compound; symmetry; case; theory; volume [Å^3/atom]; observed
FeCoNi; Amm2; +3% (001) biaxial strain; PBEsol; 11.0; -
scandium(III) nitride (ScN); P-6m2; -; PBEsol; 11.5; ScN (Fm-3m): volume 10.94 Å³/atom (diffraction)
TaV3N4; R-3m; -; LDA; 8.8; -
NbCrB7C; Pm; -; PBEsol; 7.9; -
Bi2RuFeO6; R3; -; MACE-MPA-0 (machine-learned potential); 13.0; -
Zr2GeSiO8; I-4; -2% biaxial strain in the (100) plane; PBE; 10.2; -
SiO2; P6222; -2% biaxial strain in the (0001) plane; Tersoff (force field); 14.1; unstrained SiO2 (P6222): volume 13.23 Å³/atom (diffraction)
MgSnAs2; Ima2; -; PBEsol; 22.5; -
ZnO; F-43m; -; PBEsol; 11.8; ZnO (P63mc): volume 11.90 Å³/atom (293 K, diffraction)
LaGaSc2O6; R3; -; PBE; 12.3; -
Fe2PtPdNi4; Pmmm; -; PBEsol; 11.9; -
LaAl2BO6; R32; -; PBEsol; 10.0; -
TiPt2NiSi4; Pm; -; PBEsol; 14.4; -
Ag; R-3m; -; MACE-MPA-0 (machine-learned potential); 18.0; Ag (Fm-3m): volume 16.87 Å³/atom (diffraction)
MnP-type ruthenium monoarsenide; -; uniaxially strained by -3% along [001]; r2SCAN; 15.2; -
LiCd; Pm-3m; -; r2SCAN; 17.8; -
ordered NaTa0.5Nb0.5O3; P4/mmm; uniaxially strained by -1.5% along [100]; PET-OMat-S (machine-learned potential); 12.6; -
Mg3Bi; Pm-3m; -; r2SCAN; 23.9; -
wurtzite copper monochloride; P63mc; uniaxially strained by -1.6% along [1-100]; GFN1-xTB (tight binding); 20.8; unstrained CuCl (P63mc): volume 21.25 Å³/atom (diffraction)
ordered AlP0.875As0.125; Pmm2; uniaxially strained by -1% along [010]; MACE-MPA-0 (machine-learned potential); 20.9; -
Pb2SeTe; R-3m; -; SevenNet-l3i5 (machine-learned potential); 32.6; -
Cu2MnSnTe4; I-42m; at 4 GPa; MACE-MPA-0 (machine-learned potential); 27.7; -
ordered Sc0.75Al0.25N; R-3m; -; TPSS; 10.7; -
Ru2Ni; P-3m1; -; PBEsol; 12.6; -
Mg4As2Se; P-6m2; -; MACE-MPA-0 (machine-learned potential); 27.8; -
ordered Hf0.6Zr0.4N; C2/m; uniaxially strained by -2% along [100]; r2SCAN; 11.6; -
HfWO4; I-4m2; -; PBE; 12.6; -
Al2PAs; R3m; -; PET-OMat-S+D3(BJ) (machine-learned potential); 21.5; -
ditungsten nitride (W2N); I41/amd; -; PBEsol; 11.9; -
Pr2O3; P6/mmm; -; MACE-MPA-0 (machine-learned potential); 22.2; Pr2O3 (P321): volume 15.40 Å³/atom (diffraction)
Cu6Al5; C2/c; +1% (001) biaxial strain; PET-OMAD-S (machine-learned potential); 14.3; -
In3B2As5; R3m; -; PET-OMat-S (machine-learned potential); 23.0; -